With r²SCAN, we obtain for the (100) surface of tetragonal CaAl2Te4 in P4/nbm, tetragonal (12.0 Å thick film) a calculated smallest direct gap of 2.126 eV.
In experiments on bulk ZrSe2 (P-3m1), the smallest direct gap is 1.61 eV. Calculations on a sheet of ZrSe2 in R-3m (4 layers) with HSE06+D3 yield a calculated smallest direct gap of 1.863 eV.
With HSE06, we obtain for the (10-11) surface of rhombohedral Rb2HfCl6 in R-3, rhombohedral (11.6 Å thick film) a calculated smallest direct gap of 5.558 eV.
Calculations on the (100) surface of InGaSSe in Pmn21 (3.9 Å film) with LDA yield a calculated smallest direct gap of 1.239 eV.
With r²SCAN, we obtain for the (001) surface of CdZrF6 in Fm-3m (4.2 Å film) a calculated smallest direct gap of 5.269 eV.
Experimentally, bulk HgSe (F-43m) has a band gap of 0.0 eV (zero-gap material). With HLE16, we obtain for a sheet of HgSe in Pnma (1 layer) a calculated smallest direct gap of 1.839 eV.
Calculations on the (110) surface of monoclinic RbAg3Te2 in C2/m, monoclinic (8.7 Å thick film) with TM yield a calculated smallest direct gap of 0.986 eV.
With HSE06, we obtain for the (110) surface of monoclinic NaCdSbS3 in C2/c, monoclinic (8.5 Å thick film) a calculated smallest direct gap of 1.272 eV.
Experimentally, bulk YTaN2O (alloy, Pnma) has a band gap of 2.1 eV (diffuse reflectance). Calculations on the (010) surface of YTaN2O in Pmc21 (10.9 Å film) with r²SCAN+rVV10 yield a calculated smallest direct gap of 2.322 eV.
With BLYP, we obtain for the (11-20) surface of trigonal K2AgCoH6 in P-3m1, trigonal (8.4 Å thick film) a calculated smallest direct gap of 1.210 eV.
With HISS, we obtain for the (100) surface of tetragonal BaAl2Te4 in P4/nbm, tetragonal (8.4 Å thick film) a calculated smallest direct gap of 3.217 eV.
With MGGAC, we obtain for a slab cut parallel to the (010) plane of AgOF (ca. 10 Å thick, in the ordered crystal's own setting, outermost Ag sites occupied by Au) a calculated smallest direct gap of 0.509 eV.
With HSEsol, we obtain for the (110) surface of tetragonal NaH3ZnO3 in P4_2bc, tetragonal (7.6 Å thick film) a calculated smallest direct gap of 4.952 eV.
With HSE06, we obtain for orthorhombic SrAs in Immm, orthorhombic a calculated smallest direct gap of 1.202 eV.
With HSE06, we obtain for a sheet of CdSn7O8 in Pmm2 (1 layer) a calculated smallest direct gap of 2.308 eV.
With sX-LDA, we obtain for the (11-20) surface of trigonal Rb2KRhCl6 in P-3m1, trigonal (10.5 Å thick film) a calculated smallest direct gap of 3.320 eV.
Calculations on the (100) surface of tetragonal Cd4AsSe2I in I-42m, tetragonal (12.4 Å thick film) with HSE06 yield a calculated smallest direct gap of 1.783 eV.
Calculations on the (001) surface of orthorhombic KCN in Pmmn, orthorhombic (15.8 Å thick film) with N12-SX yield a calculated smallest direct gap of 6.625 eV.
Calculations on the (11-20) surface of rhombohedral HfTeH2 in R3m, rhombohedral (5.3 Å thick film) with r²SCAN yield a calculated smallest direct gap of 1.244 eV.
Calculations on a two-dimensional (2D) nanosheet of rhombohedral CaZnAsCl in R-3m, rhombohedral (1 ML) with HSEsol yield a calculated smallest direct gap of 1.744 eV and a hole mass (harmonic mean over directions) of 0.219 m_e.
Calculations on the (110) surface of pyrite-type PbO2 in Pa-3 (5.7 Å film) with HSE06 yield a calculated smallest direct gap of 0.955 eV.
With PBEsol, we obtain for the (11-20) surface of SrBeAsH in P3m1 (9.9 Å film) a calculated smallest direct gap of 1.610 eV.
Calculations on monoclinic RbNaCdO2 in C2/c, monoclinic with r²SCAN yield a calculated smallest direct gap of 1.700 eV.
Calculations on the (100) surface of tetragonal YSc4N5 in I4/m, tetragonal (10.8 Å thick film) with HSE06 yield a calculated smallest direct gap of 1.679 eV.
With HSE06, we obtain for the (100) surface of monoclinic GaTaO4 in C2/m, monoclinic (12.0 Å thick film) a calculated smallest direct gap of 3.479 eV.
Calculations on the (100) surface of tetragonal GaAl2AsSb2 in I-4m2, tetragonal (4.2 Å thick film) with r²SCAN+D3(BJ)-ATM yield a calculated smallest direct gap of 1.583 eV.
With HSE06, we obtain for a two-dimensional (2D) nanosheet of rhombohedral PtSe2 in R-3m, rhombohedral (5 layers thick) a calculated smallest direct gap of 1.288 eV.
Calculations on the (100) surface of triclinic LaSeO3F in P-1, triclinic (9.2 Å thick film) with PBEsol yield a calculated smallest direct gap of 4.318 eV.
With rSCAN, we obtain for a sheet of PbSnTe2 in Amm2 (1 layer) a calculated smallest direct gap of 1.103 eV.
Calculations on the (11-20) surface of ScInS2 in R-3m (3.7 Å film) with HSE06 yield a calculated smallest direct gap of 2.938 eV.
With HISS, we obtain for the (11-20) surface of hexagonal ZnMoN2 in P6_3/mmc, hexagonal (7.2 Å thick film) a calculated smallest direct gap of 1.122 eV.
With HISS, we obtain for the (010) surface of orthorhombic Sc2S2Te in Immm, orthorhombic (12.6 Å thick film) a calculated smallest direct gap of 2.525 eV.